Formula; Symmetry; System; Method; Mean atomic volume [Å^3/atom]; expt.
Ni2PtAg3Bi6; R-3; -; DFT (PBEsol); 22.6; -
Cd3SSe2; I-4m2; -; DFT (r2SCAN); 27.6; -
ZrHfSe2Te2; P2/m; -; DFT (LDA); 25.5; -
Hf2CN; P6_3/mmc; -; DFT (r2SCAN); 12.4; -
LaLuSe3; Pnma; -; hybrid DFT (HSE06); 27.6; -
Cs2AcLaS3O; Pm; -; DFT (r2SCAN); 31.9; -
InAl2Sb3; I-4m2; -; DFT (r2SCAN); 31.3; -
Cd2In2O5; R3m; -; DFT (PBEsol); 14.6; -
HfTiZnIn; P4mm; -; DFT (PBEsol); 17.9; -
Mg4ZnO5; Immm; -1% biaxial strain in the (010) plane; rigid-ion Morse (force field); 9.3; -
Mg2Cd2SeS3; Pmm2; -; DFT (LDA); 18.8; -
La2GaTe; P4/mmm; -; r²SCAN+rVV10; 32.5; -
HfTiNS; P-3m1; -; DFT (PBEsol); 12.9; -
Ta3In; Cmmm; -; optB86b-vdW; 18.8; -
HfSnPt2Se8; P2/m; -; DFT (LDA); 22.0; -
Ca2HfZrSbP3; Pm; under 1 GPa pressure; SCAN+rVV10; 22.2; -
CdMg2Se3; Immm; -; vdW-DF2; 23.7; -
TiSi2-type TiGe2; -; -1.5% [001] uniaxial strain; DFT (PBEsol); 15.4; unstrained TiGe2 (Fddd): volume 15.97 Å³/atom (diffraction)
BaAgZnIn; R3m; -; DFT (r2SCAN); 28.4; -
NaIrSe2; R-3m; -; hybrid DFT (HSE06); 20.5; -
KAg2RhF6; R-3; -; DFT (PBEsol); 15.5; -
HfCuGe; P4/nmm; -; SevenNet-l3i5 (machine-learned potential); 16.2; -
In2Ga4P3Sb3; P3m1; -; r²SCANh; 26.1; -
Ta2NbPt; Fm-3m; -; TPSS; 17.1; -
Ti6HfNb2In3; Cmmm; -2.4% biaxial strain in the (001) plane; PET-OMat-S (machine-learned potential); 18.6; -
Ti4CuAgAl6; C2/m; -; hybrid DFT (HSE06); 15.6; -
GaAl3N3As; Cm; -; DFT (r2SCAN); 13.3; -
RbLiCdTe2; I-4m2; -; DFT (r2SCAN); 32.8; -
Mo2Si3C5; R3m; -1% uniaxial strain along [0001]; DFT (PBEsol); 11.2; -
Pt4AlGa3Ge4; P-43m; -; MACE-MPA-0 (machine-learned potential); 18.0; -
Ga2B2As3Sb; R3m; -; DFT (r2SCAN); 19.3; -
Zr3Mo3C4; C2; -; hybrid DFT (HSE06); 13.1; -